DFT results

tetragonal Br1 K2 Na2 P1 (P4mm, #99) by DFT-LDA => c33 29.20 GPa, c44 8.28 GPa, Hill-averaged Poisson ratio 0.300, longitudinal sound velocity v_l (polycrystalline) 3.822 km s⁻¹, isotropic aggregate V_S 2.044 km s⁻¹, elastic Debye temperature θ_D 223.6 K
Bi1 Cl3, nanosheet, -1.6% in-plane uniaxial strain perpendicular to the shortest lattice vector by DFT-LDA => total energy per atom referenced to zero strain 0.174 meV/atom, 2D uniaxial stress σ (positive in tension) -0.067 N/m
VO2 (P42/mnm), on the lattice of SnO2 by HSEsol => magnetic moment 0.33 μB/atom
LiPS3 (C2/m), +2% uniaxial strain along [010] by DFT (PBE) => unit-cell parameter a 11.29 angstrom, unit cell dimension b 7.312 angstrom, c 6.651 angstrom, ρ_calc 2.010 g cm⁻³, mean nearest-neighbor separation 2.151 angstrom, min. P–1NN distance 1.996 angstrom [experimental value: LiPS3 (C2/m): a = 11.116, b = 7.007, c = 6.525 Å (powder diffraction, on the paper's own axes)]
monoclinic Ge1 Si1 Sn2 (Pm, #6) by DFT (PBE) => mean density of states in a window of roughly ±0.4 eV centred on E_F 0.093 states/eV per atom
hexagonal C1 Hf1 W1 Zr1 (P-6m2, #187) by MACE-MPA-0 (machine-learned potential) (remark: without LO-TO splitting) => top zone-centre optical mode 446 cm^-1
trigonal Pb2 S2 Se1 Sn1 (P3m1, #156) by DFT (PBEsol) (remark: doubtful: the gap is so narrow that the bands may be crossed or inverted) => calculated minimum direct energy gap 0.126 eV
GeSiO4 (Cmmm), on the lattice of TiSiO4 by DFT (PBE) => mean nearest-neighbor separation 1.850 angstrom, mean Ge-site bond distance (CN = 6) 1.932 angstrom
In2GaAlO6 (P-6m2), +0.8% uniaxial strain along [0001] by DFT (PBE) => average electron effective mass 0.22 mₑ
zinc-blende BP (F-43m, #216), under uniaxial strain of -1.5% in the [111] direction, other dimensions fixed by PBE+D3 => calculated bandgap energy 1.15 eV [experimental value: unstrained BP (F-43m): band gap = 2.0 eV (298 K)]
Pt1 S1 Se5 Sn2, nanosheet, +1.5% in-plane biaxial strain by DFT-LDA (remark: doubtful) => ionization energy 6.01 eV
orthorhombic In2 Lu1 O6 Y1 (Imm2, #44) by DFT-LDA => calculated minimum direct energy gap 2.105 eV
cubic Nb1 W1 (Pm-3m, #221) by r2SCAN meta-GGA => cell volume per atom 16.8 A^3/atom
trigonal Al1 Cu2 In1 O4 (P-3m1, #164), -2.4% (0001) biaxial strain, out-of-plane dimension fixed by mBJ => calculated minimum direct energy gap 2.268 eV
hexagonal In2 Se1 Te1 (P-6m2, #187), +3% isotropic strain within the (0001) plane by DFT-LDA => calculated bandgap energy 0.00 eV
tetragonal Bi1 H1 S1 (P4/nmm, #129) by PBE+D3 => calculated bandgap energy 0.43 eV
monoclinic Al4 As1 P1 Sb2 (Pm, #6) by DFT (PBEsol) (remark: doubtful) => static k value 12.6
monoclinic O3 Si1 Zn1 (C2/m, #12), uniaxial [010] strain of -2.25% by PW91 => total energy per atom referenced to zero strain 4.748 meV/atom, uniaxial normal stress (compression negative) -6.889 GPa
zinc-blende AlSb, -1.5% isotropic strain within the (001) plane by DFT-LDA => cell volume per atom 28.3 A^3/atom [experimental value: unstrained AlSb (F-43m): volume = 28.86 Å³/atom (diffraction)]
WRe (Pm-3m), at 16 GPa by r2SCAN meta-GGA => cell volume per atom 14.7 A^3/atom
InAs (P63/mmc) by GFN1-xTB (tight binding) (remark: doubtful: it relaxed to a cell whose proportions differ from the given one's by over 8%) => cell volume per atom 19.1 A^3/atom [experimental value: InAs (F-43m): volume = 27.79 Å³/atom (diffraction)]
Ba2AlTaO6 (P4/mmm) by MACE-MPA-0 (machine-learned potential) => B_0 148 GPa
trigonal Ag3 Au7 Bi3 Sn2 (P3m1, #156) by PET-OMAD-S (machine-learned potential) (remark: without LO-TO splitting) => top zone-centre optical mode 159 cm^-1
InScN2 (P3m1) by MS2 => average electron effective mass 0.20 mₑ